Computed values

| crystal | space group | system | functional | remark | result | observed |
|---|---|---|---|---|---|---|
| NiAs-type MgSe | - | - | HSE06 | - | calculated minimum vertical band gap 3.440 eV | MgSe (zincblende, F-43m): band gap 4.0 eV |
| ilmenite CdSnO3 | R-3, #148 | -2% [11-20] uniaxial strain | PBEsol | - | mean atomic volume 12.9 Å³ per atom | - |
| Zn2MoO4 | C2/c, #15 | - | r2SCAN | - | calculated E_g 0.78 eV | - |
| Li2CaY3S6 | C2/m, #12 | - | r2SCAN | - | compression modulus 60 GPa | - |
| Zr2Sn2S5Se3 | P3m1, #156 | 8 GPa | PET-MAD-S 1.6+D3(BJ) (machine-learned potential) | - | mean atomic volume 20.6 Å³ per atom | - |
| LaBrClI | P-1, #2 | - | DD-PBE0 | - | calculated E_g 4.50 eV | - |
| TiV4 | Fmmm, #69 | - | r2SCAN | - | density of states within about 0.2 eV of the Fermi energy 1.636 states/eV per atom | - |
| RePd5Ge | P4/mmm, #123 | - | PBEsol | - | density of states within about 0.2 eV of the Fermi energy 1.066 states/eV per atom | - |
| KScNb2O6 | I-42m, #121 | - | vdW-DF-C09 | - | ΔE_f -2.86 eV per atom | - |
| MgTaPdAu | P4mm, #99 | - | HSE06 | - | calculated E_g 0.00 eV | - |
| BaSrP2F10 | Imm2, #44 | constrained to the BaSrB2F10 lattice | SG4 | - | calculated minimum vertical band gap 4.184 eV | - |
| Sr2ZnPAs | Cmc21 | - | HSE06 | - | calculated minimum vertical band gap 1.312 eV | - |
| Y2Pt2In | P4/mbm | - | HSE06 | - | compression modulus 103 GPa | - |
| K4CdAsP | R3m | on the lattice of K4ZnAsP | HSE06@PBE | - | calculated minimum vertical band gap 1.580 eV | - |
| Tl3TeO3F3 | R3 | - | PBEsol | - | median ħω of optical transitions 6.276 eV | - |
| In3GaAs2Sb2 | Pmm2, #25 | +1.5% (001) biaxial strain | r2SCAN | - | mean atomic volume 30.7 Å³ per atom | - |
| Ti2NbAl5 | I4/mmm, #139 | sheared by +2.25% between the [100] and [001] axes | BEEF-vdW | - | density of states within about 0.2 eV of the Fermi energy 0.633 states/eV per atom | - |
| Na2Zn2AsP | P-4m2, #115 | - | SCAN0 | - | calculated minimum vertical band gap 1.970 eV | - |
| AgSnBi | I4mm, #107 | - | r2SCAN+rVV10 | - | mean atomic volume 24.9 Å³ per atom | - |
| BaAg2Sn3 | P6/mmm, #191 | - | PBEsol | - | lowest optical-branch frequency at the BZ center (negative for an imaginary mode) 33.04 1/cm | - |
| FeRh2S4 | P-1, #2 | uniaxially strained by +2% along [001], zero transverse strain | HSE06 | doubtful: the result may owe much to the strain of another method's geometry | maximum local spin moment 1.788 Bohr magnetons | - |
| Al5GaNP3As2 | Pm | - | HSE06 | - | ΔE_f -0.60 eV per atom | - |
| Ba2Pd6GaAs | R-3m | - | r2SCAN | - | mean atomic volume 21.9 Å³ per atom | - |
| V2FeNi3 | P4/mmm, #123 | - | HSE06 | - | net spin moment 0.58 μ_B/atom | - |
| C14H14Cl2ZnN2O | P-1, #2 | - | rVV10 | - | mean atomic volume 10.6 Å³ per atom | volume 11.29 Å³/atom (293 K, diffraction) |
| Ag7Ge | Fm-3m, #225 | +0.5% (001) biaxial strain | SOGGA | - | density of states within about 0.2 eV of the Fermi energy 0.270 states/eV per atom; strain-induced change in total energy 0.158 meV/atom; average in-plane stress (tensile positive) 0.383 GPa | - |
| LaTaO4 | I41/a, #88 | - | TASK | - | calculated minimum vertical band gap 5.941 eV | - |
| Pb2SnSiP4 | I-4, #82 | - | r2SCAN | doubtful: the gap is so narrow that the bands may be inverted | harmonic average of the effective mass of holes over crystal directions 0.482 m₀ | - |
| AgAuPbO2 | C2/c, #15 | - | r2SCAN | - | shear sound speed (polycrystalline) 1.235 km/s; elastic-constant Debye temperature T_D 158.4 K | - |
| C14N2H6SeS | P1, #1 | - | r2SCAN+D3(BJ) | - | lowest optical-branch frequency at the BZ center (negative for an imaginary mode) 54.95 1/cm | - |
| Sc2In4Te3S5 | Pm | +1.5% shear strain between [100] and [010] | vdW-DF2 | - | density of states within about 0.4 eV of the Fermi energy 0.326 states/eV per atom | - |
| Nb5Co2 | I4/mmm, #139 | - | HSE06 | - | density of states within about 0.2 eV of the Fermi energy 0.914 states/eV per atom | - |